First-principles data

[HSE06] ScNi5 in No. 216, under biaxial strain of +1.6% in the (111) plane, other dimensions fixed: computed band gap = 0.0 eV
[PBEsol] LaYO2F2 in P4mm: computed band gap = 4.4 eV
[PBEsol+SOC] TiCuAl in No. 194: computed band gap = 0.0 eV
[SCAN+rVV10] ZrRuAl2 in No. 216: computed band gap = 0.3 eV
[HSE06] ZnSiPSb in No. 9, +0.75% (001) biaxial strain: computed band gap = 1.4 eV
[GW (G0W0 from HSE06)] AgHg2GaSe2S2 in Fmm2: computed band gap = 0.9 eV
[WC] LaY3Se8 in No. 8: computed band gap = 1.4 eV
[OFR2] Mo2BP in No. 194: computed band gap = 0.0 eV
[GW (G0W0 from r2SCAN)] KCO2H in No. 63: computed band gap = 8.3 eV
[HSE06] PoAlGaS4 in No. 82: computed band gap = 2.5 eV
[HSE06] K2YO6Br in No. 225: computed band gap = 2.4 eV
[PBEsol] Te2SeSO8 in No. 8: computed band gap = 2.8 eV
[PBEsol] titanium(IV) oxide(B): computed band gap = 2.8 eV; vs measured: band gap 3.0 eV (TiO2 (B), n-type)
[PBEsol+SOC] Pt5Li in P4/mmm: computed band gap = 0.0 eV
[mBJ] calcite-type nitrate of soda: computed band gap = 5.5 eV
[TM] CrB-type tungsten monoboride, -0.5% uniaxial strain parallel to [001]: computed band gap = 0.0 eV; vs measured: unstrained WB (Cmcm): band gap 0 eV (a metal, no gap)
[HSEsol] TiMo2Ga9 in No. 69, lattice fixed to that of TiMo2Al9: computed band gap = 0.0 eV
[r2SCAN] TaZr3Ga2 in No. 42: computed band gap = 0.0 eV
[r2SCAN] SrCaO2 in P-4m2: computed band gap = 3.0 eV
[r2SCAN] polar orthorhombic zirconium oxide, -0.5% (010) biaxial strain: computed band gap = 4.4 eV; vs measured: unstrained ZrO2 (P21/c): band gap 5.5 eV
[r2SCAN] dinickel germanide in No. 194, -0.5% (11-20) biaxial strain: computed band gap = 0.0 eV
[HSE06] Cu2HgSnTe4 in I-42m, +1.5% biaxial strain in the (001) plane: computed band gap = 0.4 eV
[DD-r2SCANH] MgZnTe2 in No. 115, -2.4% uniaxial strain parallel to [001]: computed band gap = 2.8 eV
[HSE06] SrNiRuGe2 in I-4m2, +3% biaxial strain in the (001) plane, other dimensions held: computed band gap = 0.0 eV